Calculated properties

When InAlSe₂Te [Cm] is calculated with DFT (LDA), the calculated electronic band gap is 0.0 eV.

When brookite TiO₂ [Pbca] (uniaxially strained by +3% along [010], zero transverse strain) is calculated with DFT-PBE, the calculated electronic band gap is 2.4 eV. Measurements on unstrained TiO2 (brookite, Pbca) find a band gap of 3.2 eV (direct).

We ran DFT-PBE on ordered CoCuIn₀.₅Al₀.₅ [P6̄m2] and found that its calculated electronic band gap is 0.0 eV.

We ran hybrid DFT (HSE06) on marcasite-type RuAs₂ [Pnnm] and found that its calculated electronic band gap is 1.0 eV. Measurements on it find an optical gap of 0.8 eV (300 K, direct, approximate).

When PtNiSi [I-4m2] is calculated with DFT (LDA), the calculated electronic band gap is 0.0 eV. Experiment gives PtNiSi (P-62m) a band gap of 0 eV (metallic, no gap).

When NiCoSi₂ [P4/mmm] is calculated with LDA (VWN), the calculated electronic band gap is 0.0 eV.

We ran DFT (LDA) on HfTi3O8 [C222] (+3% biaxial strain in the (100) plane) and found that its calculated electronic band gap is 2.3 eV.

We ran HSE06@PBE on Ba3SrNb2O9 [P-3m1] (+2% uniaxial strain along [0001]) and found that its calculated electronic band gap is 4.9 eV.

When ordered W₀.₅Mo₀.₅Te₂ [P3̄m1] (+1.6% (0001) biaxial strain, out-of-plane dimension fixed) is calculated with rev-vdW-DF2, the calculated electronic band gap is 0.7 eV.

We ran hybrid DFT (HSE06) on rocksalt RbBr [Fm3̄m] and found that its calculated electronic band gap is 5.3 eV. In experiments on it, the band gap is 7.2 eV.

We ran HSE06@PBE on h-BN [P63/mmc] (+1.5% biaxial strain in the (0001) plane) and found that its calculated electronic band gap is 4.7 eV. When unstrained BN (hexagonal, P63/mmc) is measured, the band gap is 6.0 eV.

We ran GW (G₀W₀@PBE) on zincblende InP and found that its calculated electronic band gap is 1.1 eV. Measurements on it find a band gap of 1.35 eV (sphalerite, at Γ).

When ordered Ba₀.₅Sr₀.₅Zr₀.₅Ti₀.₅O₃ [Pmm2] (uniaxial strain ε = +1.5% along [001]) is calculated with DFT-PBEsol, the calculated electronic band gap is 2.5 eV.

We ran PBE0@PBE on ordered Ge₀.₂Si₀.₈C [P3m1] and found that its calculated electronic band gap is 3.1 eV.

We ran PBE0@PBE on Rb2LuAgI6 [Fm-3m] and found that its calculated electronic band gap is 3.9 eV.

When Ga₅AlAs₆ [P3m1] (+2.4% (0001) biaxial strain) is calculated with HSE06@PBE, the calculated electronic band gap is 0.8 eV.